At the DFT-PBEsol level, InGaTe5 (space group I-4) shows a volume of 32 Å³/atom. In experiments on MgGeO3 (C2/c), the volume is 10.88 Å³/atom (293 K, diffraction). At the PET-OMAD-S (machine-learned potential) level, MgGeO3 (space group C2/m) shows a volume of 11 Å³/atom. At the DFT-r2SCAN level, Y3BiCl12 (space group Im-3m) shows a volume of 37 Å³/atom. According to PET-OMat-S (machine-learned potential), γ′-Cu3Al has a volume of 12 Å³/atom. At the MACE-MPA-0 (machine-learned potential) level, In4AlGaSb6 (space group Pm) shows a volume of 34 Å³/atom. According to MACE-MPA-0 (machine-learned potential), TiWO4 (space group Pc) has a volume of 11 Å³/atom. At the SCAN level, Si5Ge3 (space group P-43m) shows a volume of 21 Å³/atom. At the PBE+D3(BJ) level, Bi2Sb2Se3Te3 (space group Cm) shows a volume of 30 Å³/atom. At the PBE+D3 level, SnSi2S2O4 (space group P1) shows a volume of 18 Å³/atom. According to PET-OMat-S (machine-learned potential), ScAlBr2Cl4 (space group P-1) has a volume of 25 Å³/atom. According to RPBE, HfNbO4 (space group P-4m2) has a volume of 11 Å³/atom. In the lab, Ag (Fm-3m) shows a volume of 17.06 Å³/atom (diffraction). According to DFT-PBE, Ag has a volume of 18 Å³/atom. According to PET-OMAD-S (machine-learned potential), Si2SnGe (space group P4/mmm) has a volume of 20 Å³/atom. According to DFT-PBEsol, Si2CGe (space group P3m1) has a volume of 15 Å³/atom. At the DFT-r2SCAN level, Ti2TaNbC4 (space group Cm) shows a volume of 11 Å³/atom. At the SevenNet-0 (machine-learned potential) level, Sr4Hf3NbO12 (space group P-1) shows a volume of 14 Å³/atom.